With DFT-PBE, we obtain for a two-dimensional crystal of SnGeSe4 an ionization energy of 5.69 eV.

With DFT-r2SCAN, we obtain for MnP (P6_3/mmc, no. 194) (remark: not the ground state) a DOS within ~0.2 eV of E_F of 0.536 states/eV per atom, a mean Fermi velocity ⟨v_F⟩ of 3.642 10⁵ m/s, a spin polarization near E_F of -39.35 % and a largest on-site spin moment of 2.427 μ_B. Experiment gives MnP (Pnma) an ordered moment of 1.29 μB (for Mn, roughly, in the ferromagnetic phase).